First-principles data

HfTi2Os3Al6 (Imm2) by PBEsol+DMFT => calculated electronic band gap 0.00 eV
NaFeI4 (I-4) by r²SCAN (remark: not the ground state) => lowest zone-center optical phonon frequency (negative if imaginary) 17.54 cm-1
PbS2 (lead(IV) sulfide) (Pnnm, #58) by LDA => volume per atom 25.9 Å^3/atom
TlNbO4 (P2/c, #13) by PBEsol => electron effective mass m* 0.88 m_e
RbKCdO2 (I4mm, #107) by r²SCAN => electron effective mass m* 0.71 m_e
VHgBr4 (C2/m) by r²SCAN+D3(BJ) (remark: not the ground state) => crystal density 5.699 g/cm3, mean nearest-neighbour distance 2.662 Å, cell length a 14.05 Å, cell length b 3.891 Å, c-axis lattice parameter 6.957 Å, lattice angle β of the conventional cell 119.0 deg
TiPtAl (P6_3/mmc, #194) by PBEsol => bulk modulus 175 GPa
SnPbS2 (Pm) by LDA (VWN) => calculated electronic band gap 0.50 eV [measured: SnPbS2 (Pnma): optical gap 1.05 eV]
La3Y2LuSb3Bi3 (Cm, #8) by PBEsol => volume per atom 31.6 Å^3/atom
Ag3AuInSn (P3m1, #156), constrained to the Pd3AuInSn lattice by r²SCAN => (ρλ)_c 12.02 10⁻¹⁶ Ω m²
In3GaAl2Sb6 (P3m1, #156) by r²SCAN (remark: without LO-TO splitting) => top zone-centre optical mode 318 cm-1
Cu2Ag5 (C2/m, #12), constrained to the Pt2Ag5 lattice by HSEsol+SOC => calculated electronic band gap 0.00 eV
TiMnCoSn (F-43m, #216) by mBEEF => volume per atom 13.6 Å^3/atom
anatase TiO2 (I41/amd) by PBEsol => calculated direct gap Eg,dir 2.442 eV [measured: smallest direct gap 3.98 eV (anatase, experiment quoted from earlier work)]
Sc3Rh2Zn (P4/mmm, #123) by HSE06 (remark: without LO-TO splitting) => top zone-centre optical mode 316 cm-1
Ti (titanium) (P6/mmm, #191), +2.4% uniaxial strain parallel to [1-100] by SG4 (remark: doubtful: the average over energy may be far from the value at the Fermi level itself, and can even change the other way) => electronic density of states near the Fermi level (within about 0.2 eV) 0.989 states/eV per atom
RbNa2H3 (Immm, #71) by LMBJ => electron effective mass m* 0.82 m_e
Pd3Cu5 (Cmmm, #65), uniaxial strain ∥ [001]: +2.4%, transverse dimensions constant by HSEsol => calculated electronic band gap 0.00 eV
ScGaN2 (R-3m), on the lattice of ScInN2 by PBEsol => directional harmonic mean hole mass ⟨1/mh*⟩⁻¹ 0.589 m_e
CsKSe (C2/m, #12), constrained to the CsTlSe lattice by r²SCAN+D4 => calculated direct gap Eg,dir 1.788 eV
CoSb2 (I4/mcm) by PBEsol => volume per atom 18.7 Å^3/atom
La2AgMg (Amm2, #38) by r²SCAN => bulk modulus 34 GPa
ordered AlP0.25As0.75 (R3m, #160) by evGW0@r²SCAN => calculated direct gap Eg,dir 2.999 eV
HfNb2Mo3 (Cmmm, #65) by HSEsol => volume per atom 16.6 Å^3/atom